Calculated properties

orthorhombic Cu$_{7}$Ni in No. 65, P = 12 GPa
functional: DFT-PBE
V/N: 11.1 Å³ per atom

YInN2 in R-3m
functional: DFT-PBEsol
calculated band gap: 1.65 eV

monoclinic Pb$_{4}$SSe$_{2}$Te in No. 6
functional: MS2
m$_{h}$* (harmonic average over directions): 0.193 m0

Zn₃SSeTe in #156, (0001) biaxial strain, ε = +0.75%
functional: GW (G0W0 from PBE)
calculated lowest direct band-gap energy E$_{dir}$: 0.865 eV

CaCu5-type Cu$_{5}$Sr in No. 191, (0001)-plane biaxial strain: +4.5%
functional: DFT (r2SCAN)
(0001) out-of-plane strain: -3.628 %

PtPd2NiSi4 in Pm, +2.4% biaxial strain in the (100) plane, other dimensions held
functional: DFT-PBE
DOS within ~0.2 eV of E$_{F}$: 0.317 states/eV per atom
average in-plane normal stress (+ tensile, − compressive): 7.640 GPa

Ba3PbSn4O12 in Pmm2
functional: MACE-MPA-0 (machine-learned potential)
remark: without LO-TO splitting
top zone-centre optical mode: 682 1/cm

NaCl-type GaTe
functional: rev-vdW-DF2
E$_{f}$: -0.23 eV/atom
experiment: GaTe (C2/m): formation enthalpy = -78.8 kJ/mol (298 K, calorimetry)

GaSe, 2D sheet, uniaxial Δa/a$_{0}$ = -0.5%, with a the shortest lattice vector
functional: DFT-PBE
average nearest-neighbor distance: 2.481 Å
vertical distance between the top and bottom atoms: 4.827 Å
minimum distance from Ga to its nearest neighbors: 2.469 Å
distance from Ga to its farthest first-shell neighbor: 2.497 Å
in-plane transverse strain: 0.114 %

orthorhombic GaTlSeTe in No. 69, uniaxial strain ∥ [100]: +0.8%
functional: DFT-PBEsol
a-axis length: 6.651 Å
unit-cell parameter b: 11.36 Å
c lattice constant: 11.69 Å
density: 7.228 g/cm³
average nearest-neighbor distance: 2.724 Å
minimum distance from Se to its nearest neighbors: 2.459 Å

tetragonal SnTh$_{2}$ in No. 140
functional: PET-MAD-S 1.6 (machine-learned potential)
E$_{f}$: -0.54 eV/atom

ScCuS2 in P3m1, at 3 GPa
functional: GW (G0W0 from LDA)
calculated band gap: 1.84 eV
experiment: ScCuS2 (P3m1) at ambient pressure: band gap = 1.8 eV (optical absorption)

AuAgSn8 in C222, on the lattice of AuCuSn8
functional: DFT-PBE
remark: doubtful
DOS within ~0.2 eV of E$_{F}$: 0.473 states/eV per atom

fluorite-type CoSi$_{2}$ in No. 225, uniaxial strain ∥ [111]: +0.5%
functional: GFN1-xTB (tight binding)
remark: without LO-TO splitting
top zone-centre optical mode: 336 1/cm

orthorhombic Al$_{2}$MgO$_{4}$ in No. 74, (010)-plane biaxial strain: -1.2%
functional: PET-OMat-S (machine-learned potential)
V/N: 9.4 Å³ per atom
experiment: unstrained Al2MgO4 (Fd-3m): volume = 9.45 Å³/atom (diffraction)

orthorhombic SnCuAg$_{2}$ in No. 25, (001)-plane biaxial strain: +2%
functional: DFT-PBE
remark: doubtful: the k-mesh, or the interpolation on it, may be too coarse
DOS within ~0.2 eV of E$_{F}$: 0.262 states/eV per atom

NaN3 in C2/m, at 1.5 GPa
functional: HSE06@PBE
calculated band gap: 5.38 eV

SiGe in R-3m, -1.5% biaxial strain in the (11-20) plane
functional: MACE-MPA-0 (machine-learned potential)
strain energy E$_{s}$: 4.980 meV atom⁻¹
average in-plane normal stress (+ tensile, − compressive): -2.486 GPa

rhombohedral MgS$_{2}$ in No. 166, +4.5% shear, axes [0001] and [1$\bar{1}$00]
functional: DFT-PBE
strain energy E$_{s}$: 3.207 meV atom⁻¹
shear stress component: 1.059 GPa

YAl3B2N6 in P3m1
functional: PET-MAD-S 1.6 (machine-learned potential)
E$_{f}$: -0.99 eV/atom

HfZrS4 in P2/m, -2% biaxial strain in the (100) plane
functional: PBE+D3(BJ)
remark: doubtful
mean high-frequency relative permittivity: 10.45
polarization-averaged long-wavelength refractive index: 3.232

orthorhombic AlGaInP$_{3}$ in No. 44, (001)-plane biaxial strain: +3%
functional: DFT-PBEsol
a-axis length: 4.065 Å
unit-cell parameter b: 4.072 Å
c lattice constant: 16.29 Å
density: 3.750 g/cm³
average nearest-neighbor distance: 2.422 Å
minimum distance from Ga to its nearest neighbors: 2.402 Å

Li3Cd in Fm-3m, on the lattice of Li3Au
functional: PBE+D4
elastic modulus C$_{44}$: 28.60 GPa
Hill-averaged Poisson ratio: 0.363

trigonal Ti$_{2}$Se in No. 164
functional: MS2
average Fermi velocity: 1.944 10⁵ m/s

rhombohedral ScSbSeTe$_{2}$ in No. 160, (0001)-plane biaxial strain: -3%
functional: DFT (LDA)
V/N: 26.6 Å³ per atom

HfZrSe3Te in P3m1, -0.5% biaxial strain in the (0001) plane
functional: r2SCAN+D3(BJ)
V/N: 26.4 Å³ per atom

tetragonal BiFeZr$_{2}$Te$_{2}$ in No. 115, (001)-plane biaxial strain: -3%
functional: MACE-MPA-0 (machine-learned potential)
strain energy E$_{s}$: 18.96 meV atom⁻¹
average in-plane normal stress (+ tensile, − compressive): -4.512 GPa

CuLi2F3 in Immm, at 4.5 GPa
functional: DFT-PBEsol
m$_{h}$* (harmonic average over directions): 2.409 m0

hexagonal FeS in No. 186
functional: PET-OMat-S (machine-learned potential)
total energy with respect to the P63/mmc structure: -17.70 meV atom⁻¹

In4GaSbAs4 in I-4m2
functional: PET-OMAD-S (machine-learned potential)
E$_{f}$: -0.17 eV/atom

orthorhombic CuCoSi$_{2}$ in No. 31
functional: revTPSS
remark: doubtful: it includes the strain energy of another functional's geometry
E$_{f}$: -0.26 eV/atom

trigonal Fe$_{2}$Mn in No. 164, (0001)-plane biaxial strain: -1.5%
functional: MEAM (force field)
V/N: 11.7 Å³ per atom